DFT results

## green phase CuYb₂BaO₅
BLYP results
spin moment of Yb: 0.70 μB
spin moment of Cu: 0.28 μB

## Hg₃AsS₄Br (P6₃mc, hexagonal)
rev-vdW-DF2 results
energy of formation: -0.2 eV/atom

## CdSb-type ZnAs, on the r2SCAN structure
mTASK results
calculated band gap: 1.0 eV
measured: band gap = 0.9 eV (diffuse reflectance)

## monoclinic GaTe
HSE06+D3 results
volume: 29 Å³/atom
measured: volume = 29.94 Å³/atom (diffraction)